First-principles data

| Formula | Space group | Case | Functional | Result | experiment |
|---|---|---|---|---|---|
| SnSiO4 | I-4m2 | - | DFT-LDA | energy of formation -2.40 eV per atom | - |
| MoS4W | - | two-dimensional crystal, uniaxial strain of +2% in the sheet plane, transverse to the shortest primitive vector | DFT (PBEsol) | energy relative to the unstrained cell 4.338 meV/atom; uniaxial stress, positive in tension 2.584 N/m | - |
| GeSi11 | P3m1 | - | DFT (PBEsol) | calculated band gap 0.25 eV | - |
| InGaNSb | P3m1 | - | PET-OMat-S (machine-learned potential) | volume 22.4 Å³ per atom | - |
| Ge3Sn2Te5 | C2/m | +3.6% [100]/[010] shear strain | DFT (PBE) | mean distance to the nearest neighbour 2.994 Å; shortest distance from Te to its first shell of neighbours 2.960 Å; longest distance from Te to its first shell of neighbours 3.230 Å | - |
| Ba2BiTaO6 | P4/mmm | at 12 GPa | DFT (PBE) | lattice constant a 4.213 Å; lattice constant c 8.439 Å; density 8.430 g/cm³; mean distance to the nearest neighbour 2.224 Å; shortest distance from Ba to its first shell of neighbours 2.976 Å; longest distance from Ba to its first shell of neighbours 2.987 Å | - |
| O2Ti (anatase) | - | uniaxially strained by +1% along [110] | DFT (PBE) | energy relative to the unstrained cell 0.559 meV/atom; uniaxial stress, positive in tension 1.621 GPa | - |
| CN3Ta4 | Cmmm | - | MACE-MPA-0 (machine-learned potential) | volume 11.1 Å³ per atom | - |
| europium-intercalated graphite (C6Eu) | - | - | DFT (PBEsol) | calculated band gap 0.00 eV | - |
| antiperovskite Ca3OSn | Pm-3m | uniaxially strained by +1.5% along [001] | r²SCAN+rVV10 | volume 22.5 Å³ per atom | unstrained Ca3OSn (Pm-3m): volume = 22.59 Å³/atom (diffraction) |
| B4Co3Ni5 | Amm2 | -2% biaxial strain parallel to (001) | PET-OMat-S (machine-learned potential) | energy relative to the unstrained cell 9.953 meV/atom; mean in-plane stress, positive in tension -9.455 GPa | - |
| wurtzite OZn | P6_3mc | uniaxial strain ∥ [1-100]: +1.6%, transverse dimensions constant | DFT (PBE) | calculated band gap 0.71 eV | unstrained OZn (hexagonal, P63mc): band gap = 3.3 eV |